Simulation summary

HISS gives trigonal Cd$_5$HgSeTe$_5$ (P3m1, trigonal) a computed largest energy gap near the Fermi level of 1.183 eV and a computed electronic gap between occupied and empty levels of 1.183 eV.
r2SCAN50 predicts that hexagonal W$_2$MoTe$_6$ (P$\bar{6}$m2, hexagonal) has a computed largest energy gap near the Fermi level of 2.604 eV and a computed electronic gap between occupied and empty levels of 2.604 eV.
MN12-SX gives neutral Va$_{\mathrm{S}}$ (site 1 of 7) in trigonal ordered MoS$_{1.75}$Te$_{0.25}$ (P3m1, trigonal) (36 atoms per supercell) a computed largest energy gap near the Fermi level of 0.353 eV and a computed electronic gap between occupied and empty levels of 0.353 eV.
HISS gives monoclinic Cs$_2$PbTe$_2$ (C2/c, monoclinic) a computed largest energy gap near the Fermi level of 2.193 eV and a computed electronic gap between occupied and empty levels of 2.193 eV.
MVS predicts that Au$_{\mathrm{Hg}}$ in monoclinic Ag$_2$HgGeS$_2$Se$_2$ (C2, monoclinic) (substituted fraction x = 1/4) has a computed largest energy gap near the Fermi level of 0.876 eV and a computed electronic gap between occupied and empty levels of 0.000 eV.
r2SCAN+rVV10 gives hexagonal MoTe$_2$ (P$\bar{6}$m2, hexagonal) a computed largest energy gap near the Fermi level of 0.940 eV and a computed electronic gap between occupied and empty levels of 0.940 eV. As measured, MoTe2 (P63/mmc) has a band gap of 1.0 eV (indirect, bulk).
DFT (r2SCAN) gives monoclinic Cd$_6$S$_5$Se (P2/m, monoclinic) a computed largest energy gap near the Fermi level of 0.426 eV and a computed electronic gap between occupied and empty levels of 0.426 eV.
HSEsol predicts that neutral Al$_{\mathrm{In}}$ (site 4 of 4) in rhombohedral In$_4$GaAl$_2$As$_7$ (R3m, rhombohedral) (42 atoms per supercell) has a computed largest energy gap near the Fermi level of 0.711 eV and a computed electronic gap between occupied and empty levels of 0.711 eV.
DFT (r2SCAN) gives Ge substituting for As (site 2 of 3) in Al7As5Sb2 (Imm2) (10% Ge) a computed largest energy gap near the Fermi level of 1.002 eV and a computed electronic gap between occupied and empty levels of 0.000 eV.
hybrid DFT (HSE06) gives cubic IrAsTe (P2$_1$3, cubic) a computed largest energy gap near the Fermi level of 1.473 eV and a computed electronic gap between occupied and empty levels of 1.473 eV.
hybrid DFT (HSE06) predicts that a neutral Al vacancy (site 4 of 5) in GaAl5P2As4 (P3m1) (48-atom cell) (remark: doubtful: the moment doesn't fit the electron count, so bands are partly filled on this k-mesh) has a computed largest energy gap near the Fermi level of 0.980 eV, a computed electronic gap between occupied and empty levels of 0.000 eV, a total spin moment per cell of 1.5 Bohr magnetons and a largest local spin magnetic moment μ$_{spin}$ of 0.293 Bohr magnetons.
DFT-PBEsol predicts that La3NiAlS7 (P63) (remark: not the ground state; doubtful) has a computed largest energy gap near the Fermi level of 0.764 eV.
hybrid DFT (HSE06) gives a neutral Ti-on-Sr antisite in cubic SrTiO3 (Pm-3m) (40-atom cell) (remark: doubtful: the cell's symmetry or starting geometry may have kept it from a lower structure) a computed largest energy gap near the Fermi level of 1.684 eV, a computed electronic gap between occupied and empty levels of 1.471 eV, a total spin moment per cell of 2 Bohr magnetons and a largest local spin magnetic moment μ$_{spin}$ of 1.703 Bohr magnetons. Experimentally, undoped SrTiO3 (cubic perovskite, Pm-3m) has a band gap of 3.2 eV.
hybrid DFT (HSE06) gives tetragonal MgTl$_2$SnTe$_4$ (I$\bar{4}$2m, tetragonal) a computed largest energy gap near the Fermi level of 1.076 eV and a computed electronic gap between occupied and empty levels of 1.076 eV.
DFT-PBEsol predicts that F$_{\mathrm{O}}$ (site 5 of 5) in triclinic U$_3$H$_2$O$_{10}$ (P$\bar{1}$, triclinic) (substituted fraction x = 1/20) has a computed largest energy gap near the Fermi level of 2.084 eV and a computed electronic gap between occupied and empty levels of 0.028 eV.
HLE16 predicts that Lu2SiO5 (P21/c) has a computed largest energy gap near the Fermi level of 6.270 eV and a computed electronic gap between occupied and empty levels of 6.270 eV. In the lab, Lu2SiO5 (C2/c) shows an optical gap of 6.6 eV (8 K).
hybrid DFT (HSE06) predicts that C$_{\mathrm{O}}$ (3-fold site) in M'-type GdTaO$_4$ (x_C = 12.5%) (remark: doubtful) has a computed largest energy gap near the Fermi level of 2.090 eV.
hybrid DFT (HSE06) gives triclinic Ca$_2$AlGeAs (P$\bar{1}$, triclinic) a computed largest energy gap near the Fermi level of 0.348 eV and a computed electronic gap between occupied and empty levels of 0.348 eV.
DFT (LDA) predicts that Br$_{\mathrm{O}}$ in akimotoite (MgSiO$_3$) (x_Br = 16.7%) (remark: doubtful) has a computed largest energy gap near the Fermi level of 1.791 eV. In the lab, undoped MgSiO3 (enstatite, Pbca) shows a band gap of 8.8 eV (300 K, normal-incidence specular reflectance).
HISS gives Ni$_{\mathrm{Bi}}$ (site 2 of 2) in trigonal GeBi$_4$Te$_7$ (P$\bar{3}$m1, trigonal) (substituted fraction x = 1/12) (remark: doubtful: the moment doesn't fit the electron count, so bands are partly filled on this k-mesh) a computed largest energy gap near the Fermi level of 1.095 eV, a computed electronic gap between occupied and empty levels of 0.000 eV, a total spin moment per cell of 2.5 Bohr magnetons and a largest local spin magnetic moment μ$_{spin}$ of 1.451 Bohr magnetons. In experiments on undoped GeBi4Te7 (P-3m1), the band gap is 0.22 eV (0 K).
HISS predicts that neutral P$_{\mathrm{i}}$ in hexagonal LaPO$_4$ (36 atoms per supercell) has a computed largest energy gap near the Fermi level of 2.915 eV, a computed electronic gap between occupied and empty levels of 2.915 eV, a total spin moment per cell of 1 Bohr magnetons and a largest local spin magnetic moment μ$_{spin}$ of 0.160 Bohr magnetons. Experiment gives undoped LaPO4 (P21/c) a band gap of 8.7 eV.
DFT-PBEsol gives neutral Va$_{\mathrm{Al}}$ (site 1 of 3) in triclinic ordered Ga$_{0.5}$Al$_{0.5}$As (P1, triclinic) (24 atoms per supercell) a computed largest energy gap near the Fermi level of 0.658 eV and a computed electronic gap between occupied and empty levels of 0.000 eV.
DFT (r2SCAN) predicts that N substituting for S in Ag3SI (R3) (1 in 7) has a computed largest energy gap near the Fermi level of 0.720 eV and a computed electronic gap between occupied and empty levels of 0.000 eV. Experiment gives undoped Ag3SI (β, Pm-3m) an optical gap of 1.11 eV (298 K, annealed, photoacoustic spectroscopy).
hybrid DFT (HSE06) predicts that Co$_{\mathrm{Cu}}$ in monoclinic Cu$_2$CrGaO$_4$ (C2/m, monoclinic) (substituted fraction x = 1/8) has a computed largest energy gap near the Fermi level of 1.646 eV, a computed electronic gap between occupied and empty levels of 1.646 eV, a total spin moment per cell of 2 Bohr magnetons and a largest local spin magnetic moment μ$_{spin}$ of 2.610 Bohr magnetons. In the lab, CuGa0.5Cr0.5O2 (alloy, rhombohedral delafossite, R-3m) shows an optical gap of 3.2 eV (film, 10 K, UV-Vis transmittance).